First-principles data

Formula; Space group; System; Functional; Result; measured
Ca4LaYSe6; C2/m; -; N12; "density of states within about 0.4 eV of the Fermi energy 0.376 states/eV per atom; mixing energy relative to Ca2LaSe3 and Ca2YSe3 in the P-3m1 structure 3.823 meV per atom"; -
TaNb2Ru3Ni3Cu3; P-1; -; DFT (r2SCAN); V/N 13 A^3/atom; -
In2SiGeO7; #4; -; DFT (PBEsol); electron band mass 0.29 m0; -
C15 TiCo2; Fd-3m; +3.6% shear strain between [001] and [110]; MEAM (force field); "elastic strain energy 4.856 meV per atom; shearing stress (τ) 3.570 GPa"; -
Y2ZnIn; #123; -; vdW-DF-cx; "density of states within about 0.2 eV of the Fermi energy 0.708 states/eV per atom; Fermi-surface average of vF 3.150 10⁵ m/s; Hill shear modulus 35.25 GPa; Hill-averaged Young's modulus 89.46 GPa; stiffness matrix element C11 89.12 GPa; stiffness matrix element C12 50.09 GPa"; -
ZnAl2Se4; I-4; -; DFT (r2SCAN); ΔE (vs. P-42m phase) -10.04 meV per atom; -
InAl2PAs2; #119; under uniaxial strain of -1% in the [110] direction; DFT (PBEsol); "frequency of the lowest Γ-point optical mode (negative values denote imaginary frequencies) 61.60 1/cm; direction-averaged lattice contribution to the thermal conductivity at 300 K 16.57 W/mK; lattice contribution to the thermal conductivity normal to the c axis at 300 K 19.41 W/mK; average κL at 300 K (isotopically pure) 16.59 W/mK"; -
ScAlTa2O8; #10; -; DFT (PBEsol); E_form -3.1 eV atom⁻¹; -
chalcopyrite copper indium diselenide; #122; -; DFT (r2SCAN); V/N 25 A^3/atom; volume 24.29 Å³/atom (diffraction)
Pb3Mg2S5; #166; -; PET-OMAD-S (machine-learned potential); "stiffness matrix element C44 46.19 GPa; VRH Poisson's ratio 0.264; speed of sound (longitudinal, polycrystalline) 4.170 km s⁻¹; transverse elastic wave velocity in the polycrystal 2.361 km s⁻¹; Debye temperature derived from elastic moduli 277.8 K"; -
aluminium selenide; #9; -1% (001) biaxial strain; HISS; "calculated smallest direct gap 3.481 eV; elastic strain energy 1.087 meV per atom; average in-plane normal stress (+ tensile, − compressive) -0.717 GPa"; unstrained Al2Se3 (Cc): band gap 3.1 eV
Sr4AsSbBr2; #10; -; hybrid DFT (HSE06); E_form -1.7 eV atom⁻¹; -